First-principles data

Calculations on Ni-site Cu in cubic Rh7Ni (Fm-3m) (1 of 4 replaced) with HSEsol yield a density of states within about 0.4 eV of the Fermi energy of 0.782 states/eV per atom, a spin polarization near E_F of -13.03 %, a total magnetization of the cell of 10.5 μB and a maximum local spin moment of 1.347 μB.
Calculations on the (010) surface plane of orthorhombic V5Ru6Zn (Cmmm) (thickness t = 6.3 Å) with DFT-LDA yield a WF of 4.94 eV.
With r2SCAN meta-GGA, we obtain for a (001) thin film of SrPd5Bi2 (about 12 Å thick, orientation given in the ordered crystal's axes, with arsenic in place of the outermost bismuth) a WF of 4.82 eV.
Calculations on the (100) surface plane of tetragonal ScRh2Si2 (I4/mmm) (thickness t = 7.9 Å) with BLYP yield a WF of 4.12 eV.
With DFT (PBEsol), we obtain for tetragonal ordered Bi3O4I0.5Cl0.5 (I4/mmm) an effective mass of electrons of 0.25 mₑ.
Calculations on the (010) surface plane of orthorhombic Ge3O4 (Pbam) (thickness t = 12.5 Å) with DFT (PBEsol) yield a theoretical minimum vertical band gap of 1.765 eV.
Calculations on a neutral Al-on-Ga antisite (next to 4 As) in orthorhombic ordered Ga0.4Al0.6P0.2As0.8 (Imm2) (30-atom supercell, referenced to the pure elements) with r2SCAN meta-GGA yield a ΔE_f of -0.36 eV.
Calculations on the (110) surface plane of tetragonal Pt4PdNi5 (P4/mmm) (thickness t = 7.6 Å) with HSE06 hybrid DFT yield a theoretical VBM–CBM gap of 0.00 eV.
Calculations on monoclinic Pd2CuSn4 (C2/m) with PET-MAD-S 1.6 (machine-learned potential) yield a cell volume per atom of 20.9 Å³ per atom.
Calculations on a neutral Ba-on-Zr antisite in monoclinic BaZrSiO5 (C2/c) (32-atom supercell) with DFT (PBEsol) yield a theoretical widest band gap in the vicinity of the Fermi level of 3.564 eV and a theoretical energy gap between occupied and unoccupied states of 0.138 eV.
With optB88-vdW, we obtain for the (010) surface plane of orthorhombic Mg2Y3Au3Zn (Amm2) (thickness t = 6.5 Å) a density of states within about 0.2 eV of the Fermi energy of 0.959 states/eV per atom.
Calculations on the (110) surface plane of orthorhombic SbPS4 (C222_1) (thickness t = 10.9 Å) with DFT-LDA (remark: doubtful: the cells may differ in a second way, such as a distortion that only some of them made, so their differences needn't come from the stated change) yield a theoretical VBM–CBM gap of 1.97 eV.
With r2SCAN meta-GGA, we obtain for tetragonal Cs2CuAuCl6 (I4/mmm) a hole conductivity effective mass (directional harmonic mean) of 0.333 mₑ.
Calculations on Mg-site Au in tetragonal MgHfN2 (I4_1/amd) (1 of 8 replaced) with HSE06 hybrid DFT yield a theoretical widest band gap in the vicinity of the Fermi level of 0.210 eV and a theoretical energy gap between occupied and unoccupied states of 0.000 eV.
Calculations on VAl12 (Im-3) with r2SCAN meta-GGA yield a unit-cell parameter a of 7.523 angstrom, a crystal density of 2.923 g/cm^3, an average nearest-neighbor distance of 2.681 angstrom and a closest atom–atom distance of 2.681 angstrom.
With SevenNet-0 (machine-learned potential), we obtain for monoclinic ordered Mg0.625Zn0.375O (Pm) a mixing energy relative to ZnO and MgO in the R3m structure of -9.746 meV/atom.
Calculations on the (001) surface plane of tetragonal Pd4As (P-42_1c) (thickness t = 8.5 Å) with r2SCAN+SOC yield a density of states within about 0.2 eV of the Fermi energy of 0.615 states/eV per atom.
With vdW-DF-C09, we obtain for Au2Ag7Ga2 (C2/m) (remark: doubtful: it includes the strain energy of another functional's geometry) a formation energy per atom of -0.02 eV per atom.
With HSE06 hybrid DFT, we obtain for neutral O at an interstitial site in tetragonal Na2PdH4 (I4/mmm) (28-atom supercell) a theoretical widest band gap in the vicinity of the Fermi level of 3.494 eV and a theoretical energy gap between occupied and unoccupied states of 3.494 eV.
Calculations on a neutral Fe vacancy in tetragonal FePt3 (I4/mmm) (32-atom supercell) with PBEsol+DMFT yield a largest lasting magnetic moment of any d shell in the paramagnetic regime of 2.845 μB and a largest instantaneous d-shell magnetic moment of 3.002 μB.
With r2SCAN meta-GGA, we obtain for Zn-site Al (site 1 of 2) in willemite-type Zn2GeO4 (1 of 12 replaced) (remark: doubtful) an energy of substitution of -2.34 eV.
With r2SCAN meta-GGA, we obtain for the (100) surface plane of tetragonal TiCo4Ge6 (I-42m) (thickness t = 9.1 Å) an average nearest-neighbor distance of 2.336 angstrom, a slab thickness between the outermost nuclei of 8.356 angstrom and a closest atom–atom distance of 2.239 angstrom.
As measured, Sb2SeTe2 (R-3m) has a band gap of 0.34 eV (296 K, optical transmission). With M06-SX, we obtain for tetradymite-type Sb2SeTe2 a theoretical widest band gap in the vicinity of the Fermi level of 0.326 eV and a theoretical energy gap between occupied and unoccupied states of 0.326 eV.
Calculations on Ag substituting for Pd in ScPd (Pm-3m) (12.5% Ag) with r2SCAN meta-GGA (remark: doubtful: the k-mesh, or the interpolation on it, may be too coarse) yield an average distance from the impurity site to the 8 nearest atoms of 2.890 angstrom.
In experiments on SnO2 (P42/mnm), the ionisation energy is 8.6 eV. Calculations on the (101) surface of rutile SnO2 (P42/mnm) (5.3 Å film) with r2SCAN meta-GGA yield an ionization energy of 7.59 eV.
With SCAN+rVV10, we obtain for a neutral Pt-on-Se antisite (site 1 of 4) in SnPt3Se8 (P-3m1) (36-atom cell, from the pure elements) (remark: doubtful: it includes the strain energy of another functional's geometry) a ΔE_f of 1.15 eV.
With DFT (PBEsol), we obtain for Pt substituting for Fe (site 1 of 4) in Fe13Ge3 (Pm-3m) (1 in 26) a unit-cell parameter a of 5.658 angstrom, an average distance from the impurity site to the 8 nearest atoms of 2.528 angstrom and a ΔV/V (per-atom volumes) of 1.713 %.
With DFT (PBEsol), we obtain for rhombohedral ScHfN2 (R-3m) (remark: without LO-TO splitting) an ω_max(Γ) of 593 1/cm.
With DFT (PBEsol), we obtain for a (010) thin film of Ca6Pd5Ag (approximately 15 Å thick, {110} in cubic notation, with strontium replacing the outermost calcium) a WF of 2.39 eV.
With PET-OMat-S (machine-learned potential), we obtain for the (100) surface plane of tetragonal RuRh2Pt (I4/mmm) (thickness t = 5.7 Å) a γ_surf of 2.51 J m⁻².
With DFT (PBEsol), we obtain for tetragonal Ag2Cu3 (P4/mmm) (remark: without LO-TO splitting) an ω_max(Γ) of 243 1/cm.
With r2SCAN+D4, we obtain for the (110) surface of La5Cu4Zn (P4/mmm) (10.2 Å film) a density of states within about 0.2 eV of the Fermi energy of 0.962 states/eV per atom.